Calculated properties

r2SCAN run on Na2Lu4Si8PN17 (space group Cm) finished: cell volume per atom = 11.8 Å³/atom
r2SCAN run on Fe2 Mn1 Ni4 Sb4 Ti1 (space group P-42m) finished: cell volume per atom = 16.9 Å³/atom
r²SCAN+rVV10 run on PbGd4Se3 (space group I4/mmm) finished: cell volume per atom = 26.3 Å³/atom
r2SCAN run on PdAu9Ta12N10 (space group Pm) finished: cell volume per atom = 13.2 Å³/atom
HSE06 run on MgS (space group P63/mmc) finished: cell volume per atom = 21.1 Å³/atom; vs experiment: MgS (Fm-3m): volume 17.61 Å³/atom (diffraction)
r2SCAN run on Co1 Ga2 Ni12 Sb1 (space group P4/mmm) finished: cell volume per atom = 11.4 Å³/atom
r²SCAN+rVV10 run on Ag19 Te2 (space group P-4m2) finished: cell volume per atom = 19.2 Å³/atom
r2SCAN run on Cs2SrSiO4 (space group Pca21) finished: cell volume per atom = 19.8 Å³/atom